DFT results

Within r2SCAN, Co₈Ni₃ [C2/m] is found to have a K_0 of 220 GPa.
Within r2SCAN, Mn2Co4SbAs [P4/mmm] is found to have a K_0 of 190 GPa.
Within r2SCAN+rVV10, NiCo₃S₄ [R3̄m] is found to have a formation energy from the elements of -0.39 eV/atom.
Within r2SCAN+rVV10, CoC [F-43m] is found to have a formation energy from the elements of 0.64 eV/atom.
Within r2SCAN, Ga₂HfTaN₅ [Pmc2₁] is found to have a mass per unit volume of 9.13 g/cm3, a decomposition energy (negative if stable) of 66 meV per atom and a cohesive energy E_c of 5.97 eV/atom.
The (011) surface of BaTaO2N [Pmc21] was studied in r2SCAN+rVV10, where its surface formation energy equals 1.42 J m⁻².
Ti₅NiN [Cmc2₁] was studied in r2SCAN (remark: the magnetic order is undecided), where its max. atomic moment equals 0.13 μ_B, its μ_0M_s equals 0.07 T, its abs(P(E_F)) equals 11 % and its energy advantage of parallel spin alignment over the best alternative arrangement equals 3 meV per magnetic atom.
Within r2SCAN, La₄CuMn₃P₃O₄Te [P4/nmm] is found to have a formation energy from the elements of -2.21 eV/atom.
As measured, TiAg (P4/nmm) has a formation enthalpy of -3.199 kJ/mol (powder, direct synthesis calorimetry). TiAg [P3̄m1] was studied in r2SCAN, where its formation energy from the elements equals 0.06 eV/atom.
Within r2SCAN, Fe₂BeSi [I4/mmm] is found to have a max. atomic moment of 1.56 μ_B, a μ_0M_s of 0.00 T, an abs(P(E_F)) of 0.00 % and an energy advantage of parallel spin alignment over the best alternative arrangement of -32.8 meV per magnetic atom.
Within r2SCAN, HfNbFeC [I4mm] is found to have an average volume per atom of 13.9 Å³/atom.
Within HSE06, Li₄Mg₄Zn₄Ta₇VN₂₀ [P1] is found to have a theoretical band-gap energy of 3.57 eV.
The (0001) surface plane of Li₂Ca₂NdLuF₁₂ [P3] was studied in r2SCAN, where its surface formation energy equals 0.89 J m⁻².
Within r2SCAN, TcFeRuSi [F4̄3m] is found to have a mass per unit volume of 9.23 g/cm3, a decomposition energy (negative if stable) of 8 meV per atom, a cohesive energy E_c of 5.86 eV/atom and an electronic density of states at the Fermi level N(E_F) of 0.47 per eV per atom.
CsAgF₆ [R3̄] was studied in r2SCAN, where its formation energy from the elements equals -1.54 eV/atom.
Within r2SCAN, ZnGaN2 [Pna21] (remark: the magnetic order is undecided) is found to have a magnetic moment of 0.11 Bohr magnetons per atom.